According to HSE06, GaTaW₈Se₃S₁₅ (P3m1) has a calculated direct gap E_g^dir of 1.99 eV.
At the HSE06 level, NaCl-type SrO shows a calculated direct gap E_g^dir of 4.88 eV, a calculated E_g^SOC of 4.77 eV, a theoretical density of 5.03 g/cm³ and an energy above the lowest-energy combination of other phases of -777 meV per atom. As measured, SrO (Fm-3m) has a smallest direct gap of 5.79 eV (NaCl type, single crystal, 2 K, direct gap at X point), a band gap of 5.8 eV and a density of 5.1 g/cm³ (rock-salt).
At the r2SCAN+rVV10 level, Hg₃Zn₃Se₄S₂ (I-42d) shows a calculated direct gap E_g^dir of 0.62 eV.
According to HSE06, BaIn₂Te₂Se₂ (Pnma) has a calculated direct gap E_g^dir of 0.49 eV and a calculated E_g^SOC of 0.29 eV.
At the r2SCAN+rVV10 level, Cs₃TlW₂S₈ (Pc) shows a calculated direct gap E_g^dir of 2.32 eV and a calculated E_g^SOC of 2.27 eV.
At the HSE06 level, CaPbS2 (P4/mmm) shows a calculated direct gap E_g^dir of 1.06 eV.
At the HSE06 level, Ca₁₂Al₁₄O₃₃ (I-4) shows a calculated direct gap E_g^dir of 3.17 eV. As measured, Ca12Al14O33 (I-43d) has a band gap of 6.5 eV (undoped insulator, to cage conduction band).
According to HSE06, Be₂TeSe (Pna2₁) has a calculated direct gap E_g^dir of 3.45 eV.
At the HSE06+D3 level, YScBr₃ (C2/m) shows a calculated direct gap E_g^dir of 1.26 eV, a calculated E_g^SOC of 1.08 eV, a theoretical density of 4.59 g/cm³ and an energy above the lowest-energy combination of other phases of 16 meV per atom.
At the HSE06 level, Ta₂O₅ (Pnma) shows a calculated direct gap E_g^dir of 4.88 eV. As measured, Ta2O5 (Amm2) has a band gap of 4.0 eV (powder, diffuse reflectance).
According to HSE06, Na3PO4 (P213) has a calculated direct gap E_g^dir of 5.62 eV.
According to HSE06, LiCa₂ICl₃F (P-1) has a calculated direct gap E_g^dir of 6.14 eV.
At the HSE06 level, Bi₁₂AuTa₃O₂₈ (P1) shows a calculated direct gap E_g^dir of 2.00 eV, a calculated E_g^SOC of 1.95 eV, a theoretical density of 8.99 g/cm³ and an energy above the lowest-energy combination of other phases of 43 meV per atom.
According to HSE06, SrLa2Se4 (I-42d) has a calculated direct gap E_g^dir of 2.66 eV.
At the HSE06 level, ZnI₂ (P-3m1) shows a calculated direct gap E_g^dir of 3.34 eV and a calculated E_g^SOC of 2.59 eV. Experiment gives ZnI2 (I41/acd) a band gap of 4.75 eV.
According to PBE0, Cs₂KYH₆ (Fm-3m) has a calculated direct gap E_g^dir of 4.63 eV, a calculated E_g^SOC of 4.61 eV, a theoretical density of 2.97 g/cm³ and an energy above the lowest-energy combination of other phases of 53 meV per atom.